Q: What does SevenNet-0 (machine-learned potential) give for Ge2N4Si [Cc]?
A: The mean atomic volume is 10.9 Å^3/atom.

Task: estimate the r2SCAN+rVV10 result for ordered Mo0.75W0.25Te2 [Imm2] (-1% isotropic strain within the (010) plane).
Answer: mean atomic volume 25.4 Å^3/atom

Task: estimate the r²SCAN result for ordered In0.75Al0.25N [P3m1].
Answer: mean atomic volume 14.3 Å^3/atom

Q: What does DFT-LDA give for AgGaOTe [R3m] (external pressure of 2 GPa)?
A: The mean atomic volume is 17.1 Å^3/atom.

Task: estimate the rev-vdW-DF2 result for ordered HgCl0.5I0.5 [I4mm] (uniaxial [110] strain of +2%).
Answer: mean atomic volume 32.5 Å^3/atom

Q: What does GGA-PBE give for ordered Hf0.5Ti0.5O2 [Pc] (uniaxial [010] strain of +1.2%)?
A: The mean atomic volume is 11.1 Å^3/atom.

Task: estimate the PET-MAD-S 1.6 (machine-learned potential) result for tetragonal ClOY [P4/nmm].
Answer: mean atomic volume 17.1 Å^3/atom
In the lab, ClOY (P4/nmm) shows a volume of 16.75 Å³/atom (diffraction).

Task: estimate the GGA-PBEsol result for ordered PbSe0.5Te0.5 [R3m].
Answer: mean atomic volume 39.8 Å^3/atom